First-principles data

formula & space group & system & measured & method & remark & result \\
\hline
triclinic nickel(II) metavanadate & - & - & - & r²SCAN+DMFT at 600 K with no U on the anions, paramagnetic, at long wavelengths & - & static electronic refractive index (DFT+DMFT) 2.41 \\
ZnMn2O4 & I41/amd & start: r²SCAN & - & spin-polarised G0W0@r²SCAN & - & E(lowest empty d) − E_CBM (G0W0, r2SCAN starting point) 0.00 eV \\
ZrY4N5 & I4/mmm & - & - & r²SCAN with the coupling to phonons & - & γ (r2SCAN, with SOC correction if any) 4.71 mJ/(mol K²) \\
Mg2OS & Pmmn & - & - & HSE06 with spin-orbit coupling & - & m*_DOS,e (n side) 0.55 mₑ; computed excess of the smallest direct bandgap over the fundamental bandgap 0.01 eV \\
body-centered cubic sulfur(VI) fluoride & - & (211) surface plane & - & r²SCAN+rVV10 & - & ionization potential 10.6 eV \\
RbAgPS3 & P-1 & - & - & r2SCAN & - & bulk modulus K 14 GPa \\
SnHgAs2 & I-42d & - & - & r2SCAN & - & net spin moment 0.0 μB per atom \\
In4IrBa & Pmma & - & - & the bands' velocities (r²SCAN, with PBEsol's spin-orbit correction) & - & unscreened plasma frequency (r2SCAN, spin-orbit corrected where applicable) 3.11 eV \\
Ni3Fe5 & Cmmm & - & - & r2SCAN & - & bulk modulus K 180 GPa \\
Ti5LaSr4O15 & C2/m & - & - & r²SCAN+rVV10 & - & bulk modulus K 196 GPa \\
Fe4Ge3As & Pm & gap: HSE06, wavelength: 248, period: 100, width: 30, height: 150 & - & Meep, on r²SCAN & - & wire-grid polarizer extinction ratio at 248 nm 34.5 dB; wire-grid transmission for the passed polarisation at 248 nm 47 % \\
CaLaCrMoO6 & Pc & (001) surface & - & r2SCAN & may be polar & surface energy 1.4 J m⁻² \\
InAu2Mg7 & I4/mmm & - & - & Ziman's formula (on r²SCAN's electron-phonon coupling, with PBEsol's spin-orbit correction) & - & relative increase in electron-phonon resistivity with temperature at room temperature in r²SCAN (spin-orbit correction included, if any) 0.363 % per K \\
Sr3SiO & Pnma & - & - & r²SCAN+rVV10 & - & net spin moment 0.0 μB per atom \\
ordered CdSe0.5S0.5 & I-42d & - & - & an optimally tuned hybrid with spin-orbit coupling & - & computed band-gap energy 2.3 eV \\
CsCl-type AgSc & - & (110) surface plane & - & r2SCAN & - & electron work function 3.7 eV \\
Lu2NS & P63/mmc & - & - & isotropic Eliashberg theory in PBEsol & - & isotropic Eliashberg T_c 0.1 K \\
PrNHCl & P63mc & - & - & rev-vdW-DF2 & - & formation energy per atom -1.5 eV per atom \\
Zr2B3 & Cmcm & - & - & r2SCAN & - & λ × mean-squared phonon energy from r2SCAN (SOC correction included, if any) 572 meV²; ω_log 31.6 meV \\
thorutite (thorium titanate) & - & - & - & r2SCAN & - & LTC in the direction of easiest heat flow at room temperature from the phonon Boltzmann equation at the r2SCAN level 5.28 W/m-K \\
Os2La5O12 & C2/m & - & - & r2SCAN & - & elastic shear modulus 60 GPa; Young's modulus (Y) 159 GPa \\
MgBe2Te3 & Cmc21 & temperature: 300 & - & Boltzmann equation in the hybrid HSE06 & - & direction-averaged lattice thermal conductivity κ_lat at room temperature from the HSE06 phonon BTE 17.47 W/m-K; lowest directional lattice thermal conductivity at room temperature from the Boltzmann transport equation with HSE06 15.97 W/m-K; κ_L anisotropy (max/min) at room temperature from the HSE06 phonon BTE 1.19; average fractional linewidth Γ/ω at room temperature from the HSE06 phonon BTE 0.46 %; relative coherence contribution to the lattice thermal conductivity at room temperature (BTE, HSE06) 0.44 % \\
SnLa2Te & I41/amd & - & - & r2SCAN & - & net spin moment 0.0 μB per atom \\
NdTiTaO6 & Pna21 & - & - & r²SCANh & without LO-TO splitting & ω_max(Γ) 871 cm⁻¹ \\
CuMgVO4 & Cmcm & - & - & Meep, on r²SCAN+U with the gap of HSE06 & - & wire-grid polarizer extinction ratio at 365 nm 8.2 dB; wire-grid transmission for the passed polarisation at 365 nm 80 % \\
Ca2Si3O8 & C2/m & - & - & BSE on r²SCAN & - & oxygen K-edge XANES linear dichroic signal 1.61 Mb; BSE depth of the lowest-energy O K-edge XAS peak below the CBM -1.9 eV \\
dolomite-type SrMgC2O6 & - & temperature: 300 & - & Boltzmann equation in the hybrid HSE06 & - & direction-averaged lattice thermal conductivity κ_lat at room temperature from the HSE06 phonon BTE 2.96 W/m-K; lowest directional lattice thermal conductivity at room temperature from the Boltzmann transport equation with HSE06 2.45 W/m-K; κ_L anisotropy (max/min) at room temperature from the HSE06 phonon BTE 1.31; average fractional linewidth Γ/ω at room temperature from the HSE06 phonon BTE 3.93 %; relative coherence contribution to the lattice thermal conductivity at room temperature (BTE, HSE06) 12.41 % \\
ordered Mg0.8Cd0.2Te & I-4 & temperature: 300 & - & r2SCAN & - & LTC in the direction of easiest heat flow at room temperature from the phonon Boltzmann equation at the r2SCAN level 6.63 W/m-K; directionally averaged lattice thermal conductivity κ_l at room temperature for a monoisotopic composition (Peierls–Boltzmann equation, r2SCAN) 6.63 W/m-K; four-phonon scattering fraction for heat-carrying modes at room temperature from the Boltzmann transport equation with r2SCAN 15.5 %; phonon mean free path at 50% cumulative lattice thermal conductivity at room temperature (BTE, r2SCAN) 211.0 nm; lattice thermal conductivity along the a axis at room temperature from the Boltzmann transport equation with r2SCAN 6.63 W/m-K; κ_L along b at room temperature (r2SCAN, phonon BTE) 6.63 W/m-K \\
SnPd2Ca2 & C2/c & - & - & r2SCAN & - & V/N 23 Å3/atom \\
gallium(III) molybdate & Pbcn & - & - & r²SCAN+U+rVV10 & - & minimum optical vibrational frequency -11 cm⁻¹; wavenumber of the highest vibrational mode at the Brillouin zone center with TO–LO splitting 1033 cm⁻¹ \\
cubic NbSrO3 & - & - & - & r2SCAN & - & bulk modulus K 190 GPa \\
Co2YB2 & I4/mmm & - & volume 11.84 Å³/atom (diffraction) & r2SCAN & - & V/N 12 Å3/atom \\